Crystal; Symmetry; Case; Method; Remark; Result; observed
ScB5P6; Amm2, orthorhombic; -; optB86b-vdW; -; density of states within about 0.4 eV of the Fermi energy 0.236 states/eV per atom; -
rock salt zinc oxide; -; +3% equibiaxial strain in (001); GW (G0W0@PBE); -; computed minimum direct band gap 2.628 eV; unstrained ZnO (P63mc): band gap = 3.3 eV (298 K)
fcc lanthanum trihydride; -; -1% strain applied along the [110] axis; DFT-PBE; without LO-TO splitting; ω_max(Γ) 941 cm^-1; -
YCd2; P6/mmm, hexagonal; +4.5% equibiaxial strain in (11-20); DFT-PBE; -; "density of states within about 0.2 eV of the Fermi energy 0.805 states/eV per atom; average electron speed at the Fermi level 4.885 10⁵ m/s; strain energy E_s 29.72 meV atom⁻¹; average of the two in-plane principal stresses (tension taken as positive) 3.987 GPa"; -
magnesium oxide (MgO); -; -; DFT-PBEsol; -; volume per atom 9.3 Å^3/atom; volume = 9.35 Å³/atom (300 K, diffraction)
Co2NiSn2S2; C2/m, monoclinic; -; MACE-MPA-0 (machine-learned potential); -; bulk modulus B 98 GPa; -
magnesium titanate (MgTiO3); I4/mcm, tetragonal; -; LDA+U; -; computed E_g 2.38 eV; MgTiO3 (geikielite, R-3): band gap = 3.7 eV
Ta2O5; Pmm2; +1.2% biaxial strain in the (001) plane; PET-OMat-S+D3(BJ) (machine-learned potential); doubtful; volume per atom 12.8 Å^3/atom; unstrained Ta2O5 (Pmmm): volume = 12.73 Å³/atom (diffraction)
Zn2SnSiO6; R3, rhombohedral; -; DFT-PBEsol; -; m_e* 0.24 m_0; -
SiGe5; I-4m2, tetragonal; under 3 GPa pressure; GFN1-xTB (tight binding); without LO-TO splitting; ω_max(Γ) 340 cm^-1; -
silver selenide (Ag2Se); I4/mmm, tetragonal; +0.5% equibiaxial strain in (001); PET-OMat-S (machine-learned potential); -; softest optical mode frequency at q = 0 (negative if unstable) 33.81 cm^-1; -
PtCu2Al3; Fmm2, orthorhombic; under 1.5 GPa pressure; DFT-PBEsol; -; density of states within about 0.2 eV of the Fermi energy 0.353 states/eV per atom; -
Zn2SSe; P-4m2, tetragonal; +1.5% equibiaxial strain in (100); PBE0@PBE; -; computed minimum direct band gap 3.289 eV; -
Sc2InN3; Immm, orthorhombic; -; rVV10; doubtful: it includes the strain energy of another functional's geometry; formation energy per atom -1.24 eV/atom; -
LaYAl2O6; I-42m, tetragonal; under 16 GPa pressure; DFT (r2SCAN); -; computed minimum direct band gap 4.260 eV; -
gallium telluride (GaTe); R3m, rhombohedral; -; rev-vdW-DF2; -; volume per atom 30.7 Å^3/atom; GaTe (C2/m): volume = 29.94 Å³/atom (diffraction)
CdHfAs2O8; I-4m2; -2.4% biaxial strain in the (001) plane; DFT-PBEsol; -; computed E_g 2.55 eV; -
boron nitride (BN); F-43m, cubic; -; hybrid DFT (HSE06); -; computed E_g 5.96 eV; band gap = 6.4 eV (cubic)
Janus SnSSe; -; -; PBE+D3(BJ); -; volume per atom 24.1 Å^3/atom; -
La2HfN2Te2; P-6m2, hexagonal; -; DFT (r2SCAN); -; formation energy per atom -1.21 eV/atom; -
AsSb3SeTe5; Cm, monoclinic; -; rSCAN; doubtful: it includes the strain energy of another functional's geometry; formation energy per atom -0.02 eV/atom; -
zinc-blende InSb; F-43m; -; PET-OMat-S (machine-learned potential); -; "empirically estimated Vickers hardness 2.472 GPa; longitudinal sound speed in the polycrystalline material 3.321 km s⁻¹; isotropic aggregate V_S 1.744 km s⁻¹; Debye temperature derived from elastic moduli 175.1 K"; Knoop hardness = 2.2 GPa, longitudinal speed of sound = 3.4 km/s, transverse speed of sound = 1.91 km/s (293 K), Debye temperature = 206 K (calorimetric)
Cs2SiCl2F4; I4/mmm, tetragonal; +0.5% equibiaxial strain in (110); HSE06@PBE; -; computed minimum direct band gap 6.976 eV; -
NiCr2Se4; Fd-3m, cubic; +1.5% axial strain along [001] at fixed cross-section; DFT-PBE; doubtful; total magnetic moment per atom 0.63 μB/atom; -
Mn3Ir2Al3; P-6m2, hexagonal; +2% strain applied along the [0001] axis; DFT-PBE; -; mean transverse strain ε_trans -0.195 %; -
Ti2Nb3VN6; P3m1, trigonal; +3% equibiaxial strain in (0001); rSCAN; -; density of states within about 0.4 eV of the Fermi energy 0.540 states/eV per atom; -
PbSi2Ge3; Cm, monoclinic; -; DFT-PBE; doubtful: it includes the strain energy of another functional's geometry; formation energy per atom 0.20 eV/atom; -
C15 KBi2; -; +3.6% equibiaxial strain in (001); DFT (r2SCAN); doubtful: the k-mesh, or the interpolation on it, may be too coarse; volume per atom 37.0 Å^3/atom; -
rutile tin dioxide; P4_2/mnm, tetragonal; -; AM05; -; bulk modulus B 186 GPa; bulk modulus = 211.73 GPa (rutile, 298 K, isothermal, Hill average from single-crystal constants, ultrasonic pulse)
In2Sc4AlN7; Imm2, orthorhombic; -; DFT-PBE; -; formation energy per atom -1.09 eV/atom; -
Co3Ni4Al4; P3m1, trigonal; -; DFT-PBEsol; -; volume per atom 11.7 Å^3/atom; -
SrCaTi2O6; P4/mmm, tetragonal; keeping the SrCaHf2O6 lattice; DFT (LDA); -; computed E_g 1.45 eV; -